r2SCAN meta-GGA predicts that ScCu2Zn9 in P6/mmm has a resistivity times mean free path along worst axis of 16.7 ×10⁻¹⁶ Ω m² and a spin polarisation of current of -6 %.
r2SCAN+U shifted to the HSE06 gap predicts that KTl2UI6 in R3 has a refractive index at long wavelengths of 1.98, an electronic permittivity of 3.91, a refractive index at 589 nm of 2.07, a birefringence at long wavelengths of 0.022, a birefringence at 589 nm of 0.026 and a Abbe number of 13.
r2SCAN meta-GGA gives rhombohedral AuF$_{6}$Rb in R$\bar{3}$, no. 148 an electron mass (in the ab plane) of 10 m_e and an electron mass (along c) of 8.3 m_e.
r2SCAN meta-GGA gives orthorhombic AcAsO$_{2}$Zr in Cmcm, no. 63 a shear modulus of 68.4 GPa, a Young's modulus of 173 GPa, a Poisson ratio of 0.26, a density of 7.70 g/cm³, a hydrostatic bulk modulus of 121 GPa and a universal anisotropy index of 0.25.
HSE06 hybrid DFT predicts that trigonal K$_{2}$O$_{8}$P$_{2}$Pa in P$\bar{3}$, no. 147 has a sizes of the largest moments within atomic spheres (Pa) of 0.82 μB.
r2SCAN meta-GGA predicts that FeB-type MnB in Pnma has a permittivity at 633 nm (ε1) of 0.45 and a permittivity at 633 nm (ε2) of 27.
r2SCAN meta-GGA predicts that tetragonal GeIn$_{3}$Pt$_{4}$Sr$_{2}$ in P$\bar{4}$m2, no. 115 has a quadrupole coupling size (Ge) of 9.57 MHz and a highest NQR line (Ge) of 1.59 MHz.
r2SCAN meta-GGA predicts that Cs2Li2B2P4O15 in P-1 has a volume of 13.8 Å³ per atom.
r2SCAN+rVV10 predicts that orthorhombic NpP$_{2}$S$_{7}$ in Fddd, no. 70 has a nearest neighbours (P–S) of 2.01 Å and a nearest neighbours (Np–S) of 2.78 Å.
HSE06 hybrid DFT gives Sb4Se3S3 in P21/m a theoretical least direct gap of 1.64 eV, a theoretical band gap with spin-orbit coupling of 1.48 eV and a theoretical least direct gap with spin-orbit coupling of 1.59 eV. When Sb4Se3S3 (alloy, Pnma) is measured, the band gap is 1.33 eV (nanostructure, optical absorption).
r2SCAN meta-GGA gives orthorhombic Co$_{6}$Ga$_{5}$Zn in Cmmm, no. 65 a resistivity times mean free path along worst axis of 18.9 ×10⁻¹⁶ Ω m².
r2SCAN+U gives monoclinic F$_{5}$NiSc in C2/c, no. 15 a volume of 12.8 Å³ per atom.
r2SCAN meta-GGA predicts that monoclinic FeNi$_{7}$Pd$_{2}$ in P2/m, no. 10 has an electrons per atom (filled shells, Fe 3d) of 6.6, a band centre from the Fermi level (filled shells, Fe 3d) of -3.65 eV, an electrons per atom (filled shells, Ni 3d) of 8.8, a band centre from the Fermi level (filled shells, Ni 3d) of -2.20 eV, an electrons per atom (filled shells, Pd 4d) of 9.4 and a band centre from the Fermi level (filled shells, Pd 4d) of -3.19 eV.
r2SCAN+rVV10 gives monoclinic AuHfRbTe$_{3}$ in P2$_{1}$/m, no. 11 a theoretical least direct gap of 0.34 eV and a theoretical band gap with spin-orbit coupling of 0.16 eV.
r2SCAN+U predicts that orthorhombic CsF$_{6}$Fe$_{2}$ in Pnma, no. 62 has an energy above hull of 0.0 meV/atom and a density of 4.24 g/cm³.
r2SCAN+rVV10 predicts that triclinic C$_{18}$H$_{14}$MnN$_{8}$O$_{4}$ in P$\bar{1}$, no. 2 has a mean Bader basin volume (Mn) of 9.8 Å³, a mean Bader basin volume (C) of 9.4 Å³, a mean Bader basin volume (O) of 15.7 Å³, a mean Bader basin volume (N) of 21.2 Å³ and a mean Bader basin volume (H) of 5.5 Å³.
r2SCAN meta-GGA gives triclinic La$_{7}$O$_{30}$Ta$_{3}$W$_{4}$ in P$\bar{1}$, no. 2 an elastic constant (C11) of 318 GPa, an elastic constant (C12) of 79.6 GPa, an elastic constant (C13) of 73.3 GPa, an elastic constant (C22) of 199 GPa, an elastic constant (C23) of 71.9 GPa and an elastic constant (C33) of 199 GPa.
r2SCAN meta-GGA gives orthorhombic La$_{6}$Pd$_{5}$Pt in Immm, no. 71 an interband ε2 (0.5 eV) of 19, an interband ε2 (0.75 eV) of 6.5, an interband ε2 (1 eV) of 4.7, an interband ε2 (1.25 eV) of 4.4, an interband ε2 (1.5 eV) of 9.0 and an interband ε2 (2 eV) of 18.
r2SCAN+rVV10 predicts that monoclinic AcCeS$_{4}$Tl$_{2}$ in P2/m, no. 10 has an electron density of states mass of 7.4 m_e, an effective density of conduction states at 300 K of 5.1e+20 per cm³, a distance to the next conduction band of its spin of 0.00 eV, a distance to the conduction bottom of the other spin of 0.38 eV, a hole density of states mass of 15 m_e and an effective density of valence states at 300 K of 1.5e+21 per cm³.
r2SCAN meta-GGA predicts that orthorhombic Al$_{7}$Au$_{2}$Y$_{3}$ in Cmmm, no. 65 has a states at the Fermi level per eV per atom of its element (Y 4d) of 0.87, a states at the Fermi level per eV per atom of its element (Au 5d) of 0.11 and a states at the Fermi level per eV per atom of its element (Al 3p) of 0.27.
r2SCAN+rVV10 predicts that NbS4 in C2/c has a shear modulus of 11.1 GPa, a Young's modulus of 28.7 GPa, a Poisson ratio of 0.29, a density of 3.27 g/cm³, a hydrostatic bulk modulus of 17.6 GPa and a universal anisotropy index of 6.8. Measurements on NbS4 (amorphous) find a density of 3.38 g/cm³ (mechanochemically prepared powder, gas pycnometry).
r2SCAN meta-GGA gives tetragonal As$_{2}$CaNi in I$\bar{4}$m2, no. 119 a mean interband ε2 from 800 to 2500 nm of 16.
HSE06 hybrid DFT predicts that CuAl3Se5 in P1 has a theoretical least direct gap of 2.81 eV and a theoretical band gap with spin-orbit coupling of 2.78 eV.
r2SCAN meta-GGA predicts that CoPS in Pbca has a distance to the next valence band of 0.07 eV.